First-principles data

trigonal Ge2Si [P3m1], uniaxial [11-20] strain of +1% / DFT-PBEsol / E_strain 0.894 meV per atom / uniaxial stress (tension positive) 1.300 GPa
trigonal Nb2Ti3W3N8 [P3m1], +2% (0001) biaxial strain / DFT (LDA) / density of states N(E) averaged over approximately EF ± 0.4 eV 0.363 states/eV per atom
FeB-type titanium monosilicide [Pnma] / DFT-PBEsol / lattice parameter a 6.452 Å / cell length b 3.621 Å / length of lattice vector c 4.963 Å / theoretical density 4.350 g/cm^3 / average nearest-neighbour interatomic distance 2.467 Å; vs observed: a = 6.55, b = 3.64, c = 4.99 Å (published cell of synthetic TiSi, on the paper's own axes), density = 4.21 g/cm³ (X-ray)
monoclinic ordered PbGe0.25Sn0.75 [P2], uniaxial [001] strain of -1% / PET-OMat-S (machine-learned potential) / E_strain 0.245 meV per atom / uniaxial stress (tension positive) -0.195 GPa
rhombohedral ordered Si3.5Ge0.5C3 [R3m], under 1 GPa pressure / DFT (LDA) (remark: doubtful) / density of states N(E) averaged over approximately EF ± 0.4 eV 0.129 states/eV per atom
rhombohedral PrNi12C6 [R-3m] / DFT-PBE / atomic volume 9.9 Å³ per atom
tetragonal BaTiO3 [P4mm], +0.8% biaxial strain in the (110) plane / DFT (LDA) / atomic volume 12.4 Å³ per atom; vs observed: unstrained BaTiO3 (P4mm): volume = 12.85 Å³/atom (diffraction)
tetragonal KAgO [I4/mmm] / PBE+D4 / directionally averaged hole effective mass (harmonic mean) 2.827 m₀
thortveitite (scandium disilicate) [C2/m], +2% (001) biaxial strain / DFT-PBE / longest Sc bond length in the first coordination shell 2.247 Å / out-of-plane strain normal to (001) -1.967 %
monoclinic Na2Be2O3 [P2_1/c], strained +1.12% in shear between [001] and [010] / CHGNet 0.3.0 (machine-learned potential) (remark: without LO-TO splitting) / highest Γ-point phonon frequency 836 1/cm
tetragonal ordered Mg0.5Zn0.5O [P4/mmm], +3% biaxial strain in (001), no Poisson relaxation / WC / E_strain 17.98 meV per atom / mean in-plane stress σ∥ (positive = tensile) 9.504 GPa
SnGe9 [Imm2] / PBE+D3 / atomic volume 25.1 Å³ per atom
TiSiO4 [Cmmm], +2% uniaxial strain along [001] / GW (G0W0 from PBE) / theoretical Eg 2.68 eV
α-germanium selenide, +2% (100) biaxial strain / rVV10 / lowest zone-center optical phonon frequency (negative if imaginary) 24.17 1/cm
trigonal NbMo2 [P-3m1], +3.6% (0001) biaxial strain / DFT-PBEsol (remark: without LO-TO splitting) / highest Γ-point phonon frequency 216 1/cm
orthorhombic Cd2Sn2S2TeSe [Pmm2] / MACE-MPA-0 (machine-learned potential) / formation enthalpy -0.39 eV/atom
L12 PdCu3 [Pm-3m] / DFT-PBEsol (remark: doubtful) / total DOS at the Fermi energy 0.404 states/eV per atom / ⟨vF⟩ 6.750 10⁵ m/s
monoclinic ordered Sn0.5Si0.5O2 [C2], uniaxial [010] strain of +0.75% / DFT-PBEsol / theoretical minimum direct band gap 2.984 eV
monoclinic TaMo5N6 [Cm] / DFT-PBE / theoretical density 9.992 g/cm^3 / average nearest-neighbour interatomic distance 2.176 Å / lattice parameter a 7.579 Å / cell length b 2.890 Å / length of lattice vector c 11.53 Å / lattice angle β of the conventional cell 101.4 °
monoclinic InGa2AlO6 [Cm], +0.75% (010) biaxial strain / DFT-PBEsol / longest O bond length in the first coordination shell 2.154 Å / out-of-plane strain normal to (010) -0.455 %
tetragonal Lu2ScInN4 [I-4m2], -2.25% (110) biaxial strain / DFT-PBEsol / out-of-plane strain normal to (110) 1.380 %
rhombohedral InBAsSb [R3m] / DFT-PBE / lowest zone-center optical phonon frequency (negative if imaginary) 49.93 1/cm
tetragonal GeScInSe4 [I-4m2] / DFT-PBEsol / atomic volume 23.4 Å³ per atom
rhombohedral SrCdO2 [R-3m] / DFT (LDA) / formation enthalpy -2.21 eV/atom